With GFN1-xTB (tight binding), we obtain for C1 Ge7 (space group P3m1) an electronic DOS in a window of about ±0.2 eV centered on the Fermi energy of 0.130 states/eV per atom, a second-order elastic constant C11 of 109.2 GPa, a second-order elastic constant C12 of 100.7 GPa, a second-order elastic constant C13 of 58.08 GPa, a second-order elastic constant C33 of 158.6 GPa and a second-order elastic constant C44 of 24.06 GPa.
With DFT (PBEsol), we obtain for calcite-type zinc carbonate (biaxially strained by +1.5% in the (0001) plane) a calculated electronic band gap of 3.6 eV.
Calculations on MoP (space group P63/mmc) (started as P63/mmc) with DFT-LDA yield a calculated electronic band gap of 0.0 eV. Experimentally, MoP (P-6m2) has a band gap of 0 eV (a metal, no gap).
With DFT-LDA, we obtain for Pt1 Si4 Ti3 (space group Pm) (biaxially strained by +1.6% in the (001) plane) an electronic DOS in a window of about ±0.2 eV centered on the Fermi energy of 0.672 states/eV per atom.
With r2SCAN meta-GGA, we obtain for diamond cubic silicon an average volume per atom of 20 Å³ per atom. Experiment gives it a volume of 20.02 Å³/atom (298 K, diffraction).
With r2SCAN meta-GGA, we obtain for MgCu2-type ZrW2 (biaxially strained by +1.5% in the (001) plane) an average volume per atom of 19 Å³ per atom. Experiment gives unstrained ZrW2 (Fd-3m) a volume of 18.36 Å³/atom (diffraction).
Calculations on Ba2 Mn1 Mo1 O6 (space group Fm-3m) (under 4.5 GPa) with DFT (PBEsol) yield a magnetic moment per atom of 0.4 μ_B/atom.
Calculations on N3 Nb2 Ti1 (space group I4/mmm) with rSCAN yield a formation energy per atom of -1.5 eV atom⁻¹.